Simulation summary

[hybrid DFT (HSE06)] Lu3NbO7 (space group Cm): calculated least direct gap = 4.52 eV [experiment: Lu3NbO7 (alloy, Fm-3m): band gap 3.8 eV (absorption edge in optical transmission)]
[hybrid DFT (HSE06)] Ca3N2 (space group P-3m1): calculated least direct gap = 2.97 eV [experiment: Ca3N2 (α, anti-bixbyite, Ia-3): band gap 1.55 eV]
[hybrid DFT (HSE06)] gamma-Ca2SiO4 (space group Pnma): calculated least direct gap = 6.07 eV
[hybrid DFT (HSE06)] LaBi4CrV5W3O32 (space group P1): calculated least direct gap = 2.61 eV, calculated band gap with spin-orbit coupling = 2.63 eV
[HSE06+D3] LuGeSe3 (space group P2_1/c): calculated least direct gap = 2.22 eV, calculated band gap with spin-orbit coupling = 2.19 eV, density = 6.95 g/cm³, energy above competing phases = 58 meV/atom
[hybrid DFT (HSE06)] Y3W2SbO12 (space group Pc): calculated least direct gap = 3.00 eV
[hybrid DFT (HSE06)] Li2MgO2 (space group Ibca): calculated least direct gap = 5.62 eV
[DFT (r2SCAN)] LiGaWTeO8 (space group P2): calculated least direct gap = 3.40 eV
[hybrid DFT (HSE06)] Be3AlN3 (space group R3m): calculated least direct gap = 6.46 eV
[hybrid DFT (HSE06)] BaSi2O5 (space group Pnma): calculated least direct gap = 6.77 eV, calculated band gap with spin-orbit coupling = 6.60 eV
[hybrid DFT (HSE06)] PuV2O7 (space group Pa-3): calculated least direct gap = 3.05 eV
[hybrid DFT (HSE06)] Ga2S3 (space group P6_3cm): calculated least direct gap = 3.55 eV [experiment: Ga2S3 (α, monoclinic, Cc): optical gap 3.44 eV]
[hybrid DFT (HSE06)] LiCdAl3P4 (space group P-43m): calculated least direct gap = 2.36 eV, calculated band gap with spin-orbit coupling = 2.33 eV
[hybrid DFT (HSE06)] Rb2PtSnSe4 (space group I4/mcm): calculated least direct gap = 2.49 eV, calculated band gap with spin-orbit coupling = 2.42 eV
[hybrid DFT (HSE06)] BiO2 (space group P4/m): calculated least direct gap = 2.05 eV [experiment: BiO2 (C2/c): optical gap 2.0 eV (at an unstated temperature)]
[hybrid DFT (HSE06)] MgMoN2 (space group P-6m2): calculated least direct gap = 2.18 eV, calculated band gap with spin-orbit coupling = 1.11 eV
[hybrid DFT (HSE06)] Ni6TiO8 (space group Cmcm): calculated least direct gap = 4.24 eV, density = 6.04 g/cm³, energy above competing phases = 37 meV/atom
[hybrid DFT (HSE06)] Cd2OF2 (space group Ibca): calculated least direct gap = 2.80 eV, calculated band gap with spin-orbit coupling = 2.79 eV
[DFT (r2SCAN)] Mg2Al4C4H (space group P3m1), nonmagnetic calculation: calculated least direct gap = 1.88 eV
[r2SCAN+rVV10] Ca2Tb2Se5 (space group P-3m1) (remark: 4f levels left out): calculated least direct gap = 2.66 eV
[hybrid DFT (HSE06)] GdHf3Ti8O23Cl (space group P1): calculated least direct gap = 4.59 eV
[r2SCANh] CaPdO2 (space group I4_1/amd): calculated least direct gap = 1.77 eV, calculated band gap with spin-orbit coupling = 1.60 eV, density = 6.20 g/cm³, energy above competing phases = 51 meV/atom
[DFT (r2SCAN)] Mg3Ti4Co4Cu3Sb7 (space group R3): calculated least direct gap = 0.78 eV
[hybrid DFT (HSE06)] Bi2Mo3O12 (space group Pba2): calculated least direct gap = 4.59 eV, calculated band gap with spin-orbit coupling = 3.98 eV [experiment: Bi2Mo3O12 (P21/c): band gap 2.88 eV]